DFT results

1. GeN4Sr4 (011) surface [C2/c]: r²SCAN (remark: perhaps lowered by a distortion) E_surf 0.72 J/m^2
2. orthorhombic antiperovskite Ba3OSi: Boltzmann equation in r2SCAN r2SCAN BTE coherent share of κ_lat at 300 K 19.54 %, ratio of κ_L in the most conductive direction to that in the least conductive at 300 K (Boltzmann transport, r²SCAN) 1.09, κ_lat along the lowest-conductivity axis (T = 300 K, BTE, r²SCAN) 1.32 W/mK, mean phonon Γ/ω at 300 K (r2SCAN BTE) 5.02 %, average κ_L (r2SCAN, 300 K) 1.38 W/mK; vs observed: thermal conductivity = 1 W/(m K) (polycrystal, 87% dense, 300 K, less the electrons' part, laser flash)